Computed values

* TaFe4Cu [F-43m]: r²SCAN + SOC net spin magnetization 1.16 T
* Zr3Mn2Cu [No. 123]: r²SCAN + SOC net spin magnetization 0.50 T
* Fe3PdN [Pm-3m]: r²SCAN + SOC net spin magnetization 1.80 T
* VMnCoRu [F-43m]: r²SCAN + SOC net spin magnetization 1.13 T
* ZnMnCr4Te8 [No. 216]: r²SCAN + SOC net spin magnetization 0.53 T
* Cr2MnFe [No. 216]: r²SCAN + SOC net spin magnetization 0.70 T
* Fe4Pd5Au [No. 123]: r²SCAN + SOC net spin magnetization 1.17 T
* Fe2MnAl [No. 123]: r²SCAN + SOC net spin magnetization 0.87 T; vs experimental value: Fe2MnAl (Fm-3m): saturation moment per atom = 0.395 μB (magnetization)
* Co2FeAl [No. 123]: r²SCAN + SOC net spin magnetization 1.31 T; vs experimental value: Co2FeAl (Fm-3m): saturation magnetisation = 1.23 T (bulk)
* ZrFe10Si2 [Immm]: r²SCAN + SOC net spin magnetization 1.69 T
* Co2ZrGe [No. 225]: r²SCAN + SOC net spin magnetization 0.42 T
* FeRuIrAl [No. 216]: r²SCAN + SOC net spin magnetization 0.90 T